First-principles data

Q: What does PBEsol give for MnP-type chromium phosphide?
A: The cell length a is 5.280 Å, the b-axis lattice constant is 3.017 Å, the cell parameter along the c axis is 5.889 Å, the calculated density is 5.875 g/cm^3, the mean nearest-neighbour (NN) spacing is 2.284 Å and the shortest center-to-vertex distance in the P coordination polyhedron is 2.284 Å.
Experimentally, it has a = 5.36, b = 3.11, c = 6.02 Å (on the paper's own axes) and a density of 5.49 g/cm³ (X-ray).

Task: estimate the HSE06@PBE result for Zn6S5Se (P3m1, #156) ((0001) in-plane biaxial strain of -0.75%).
Answer: calculated E_g (direct) 2.721 eV

Task: estimate the PBEsol result for SrSbP (P4/nmm) (remark: doubtful: the k-mesh, or the interpolation on it, may be too coarse).
Answer: density of states within about 0.2 eV of the Fermi energy 0.093 states/eV per atom

Task: estimate the PBEsol+SOC result for Ge9Si2C5 (Pm) (at 4 GPa).
Answer: density of states within about 0.4 eV of the Fermi energy 0.252 states/eV per atom

Task: estimate the PBEsol result for ordered TiTa0.5Nb0.5Ru2 (P4/mmm, #123) ((001) in-plane biaxial strain of -1%).
Answer: density of states within about 0.2 eV of the Fermi energy 0.814 states/eV per atom, strain energy per atom 2.183 meV atom⁻¹ and average in-plane normal stress (+ tensile, − compressive) -2.122 GPa

Task: estimate the PBE result for Heusler SnMnNi2 (Fm-3m, #225) ((111) in-plane biaxial strain of -2.25%).
Answer: density of states within about 0.2 eV of the Fermi energy 0.619 states/eV per atom, Fermi velocity averaged over the Fermi surface 4.609 10⁵ m/s, electron spin polarization in an energy window around E_F -28.69 % and largest local magnetic moment (spin contribution) 3.786 μ_B

Task: estimate the PBE result for Mn12ScLuP7 (Pm, #6).
Answer: cell length a 9.196 Å, b-axis lattice constant 3.557 Å, cell parameter along the c axis 9.204 Å and β angle of the conventional unit cell 119.6 °

Task: estimate the GFN1-xTB (tight binding) result for Si8C3Ge5 (Pm, #6) (at a pressure of 4 GPa).
Answer: density of states within about 0.4 eV of the Fermi energy 0.256 states/eV per atom